## Hg4ZnTe5(100) surface (I-4m2), 7.0 Å film
DFT-PBE results
ionization potential: 4.97 eV

## MgSc4CdAl2 (R-3m)
DFT (LDA) results
length of lattice vector a: 4.790 Å
c lattice constant: 23.50 Å

## chalcopyrite-type CuPN2(110) surface, 6.2 Å film
DFT (LDA) results
electron affinity (EA): 4.38 eV

## Ga3PAsSb (P3m1), Hg substituting for Ga (next to 1 As and 3 Sb), 1 in 12
DFT-r2SCAN results
DOS near E_F (about ±0.4 eV): 0.092 states/eV per atom

## hcp Co, substitutional gold, 2.78% Au
DFT-PBEsol results
length of lattice vector a: 2.472 Å
c lattice constant: 3.987 Å
mean distance between the dopant and its 12 nearest neighbours: 2.526 Å
ΔV_atom/V_atom: 2.053 %

## 2H-CuGaO2 (P63/mmc)
LDA+U results
theoretical widest gap in the density of states around E_F: 1.308 eV
theoretical E_gap (HOMO-LUMO): 1.308 eV
lab value: CuGaO2 (delafossite): optical gap = 3.6 eV (direct absorption edge)

## VGeO4 (Cmmm)
MACE-MPA-0 (machine-learned potential) results
softest optical mode frequency at q = 0 (negative if unstable): 151.5 cm-1

## SnSi2Ge3 (P3m1), neutral silicon on the tin site (site 1 of 2), 36-atom cell, from the pure elements
DFT-PBE results
formation enthalpy: -0.29 eV

## Co2AgCu (Cm)
vdW-DF-cx results
magnetic moment: 0.78 μB/atom

## InSbSeTe2 (R3m), 2D sheet, 3 layers
PBE+D3(BJ) results
theoretical lowest direct band-gap energy E_dir: 0.543 eV

## MoCoNi3Si7 (R3m), neutral Co interstitial, 36-atom cell
DFT (LDA) results
DOS near E_F (about ±0.4 eV): 0.408 states/eV per atom

## alpha-Ti
EAM (force field) results
mean atomic volume: 17.9 A^3/atom
lab value: volume = 17.64 Å³/atom (diffraction)

## PaSb2(100) surface (P4/nmm), 10.7 Å film
DFT-r2SCAN results
mean nearest-neighbour (NN) spacing: 3.073 Å
slab thickness d between the centres of the outermost atoms: 9.084 Å
smallest interatomic separation: 3.002 Å

## In4NSbAs2 (P1)
DFT-PBEsol results
mean atomic volume: 25.8 A^3/atom

## Li2AuP (P63/mmc), (0001) surface, 3.9 Å film
DFT-PBEsol results
DOS near E_F (about ±0.2 eV): 0.053 states/eV per atom

## Zr2SiGeO8 (Pmmm)
DFT-r2SCAN results
formation energy from the elements: -2.83 eV atom⁻¹

## Zr2Si(101) surface (I4/mcm), 6.2 Å film
RPBE results
electron work function: 2.75 eV

## tolbachite (CuCl2)
r2SCAN+D3(BJ) results
remark: doubtful: a missing or small moment may come from starting with too little spin, or none
length of lattice vector a: 6.823 Å
b-axis lattice constant: 3.259 Å
c lattice constant: 6.497 Å
density: 3.589 g/cc
mean nearest-neighbour (NN) spacing: 2.263 Å
lattice parameter β (conventional cell): 120.6 degrees
lab value: a = 6.904, b = 3.3, c = 6.824 Å (298 K, powder X-ray diffraction, on the paper's own axes), density = 3.4 g/cm³ (monoclinic, 298 K)

## ThFe3 (R-3m)
DFT-PBEsol results
magnetic moment: 1.37 μB/atom
lab value: saturation moment per atom = 1.03 μB (PuNi3 type, 0 K)

## AgO (P42/mmc), neutral carbon interstitial defect, 32-atom cell, O-rich
MACE-MPA-0 (machine-learned potential) results
formation enthalpy: 0.08 eV

## TaNbO5 (P1)
DFT-PBE results
theoretical widest gap in the density of states around E_F: 2.737 eV
theoretical E_gap (HOMO-LUMO): 2.737 eV

## Ge3N4 (I-43d)
DFT-PBE results
mean atomic volume: 11.6 A^3/atom

## Pd3Li (Pm-3m), (111) surface, 6.7 Å film
DFT-PBE results
electron work function: 4.62 eV

## AgIn(11-20) surface (P-6m2), 7.9 Å film
vdW-DF-cx results
remark: doubtful: it includes the strain energy of another functional's geometry
γ_surf: 0.76 J m-2

## monoclinic ZrO2(010) surface (P21/c), 10.5 Å film
optB88-vdW results
electron affinity (EA): 2.17 eV
lab value: ZrO2 (phase not stated): electron affinity = 2.07 eV

## AlCl3 (C2/m), 2D sheet, 2 layers
PET-MAD-S 1.6+D3(BJ) (machine-learned potential) results
cleaving energy: 0.22 J m-2

## TaC, film with its surfaces parallel to the (110) planes, about 9 Å thick
DFT-r2SCAN results
theoretical band gap: 0.00 eV

## B20 MnSi (P213), (001) surface, 8.9 Å film
PET-OMat-S (machine-learned potential) results
γ_surf: 2.07 J m-2

## α-PbO2-type TiO2(001) surface, 12.2 Å film
DFT-PBE results
electron affinity (EA): 4.38 eV
lab value: TiO2 (phase not stated): electron affinity = 4.2 eV (approximate, solar cell photoanode)

## TiNiGeSi(100) surface (Pmn21), 7.6 Å film
DFT (LDA) results
electron work function: 4.53 eV

## HfSnMoS6, substitutional antimony impurity at the tin site in a sheet, 1 in 4
DFT-PBEsol results
length of lattice vector a: 6.235 Å
distance between the outermost atomic planes: 2.839 Å
mean distance between the dopant and its 6 nearest neighbours: 2.582 Å
per-atom area change ΔA/A_0: -0.034 %

## cotunnite-type SrH2 (Pnma), La substituting for Sr, 1 in 8
r2SCAN+D4 results
theoretical widest gap in the density of states around E_F: 3.323 eV
theoretical E_gap (HOMO-LUMO): 0.000 eV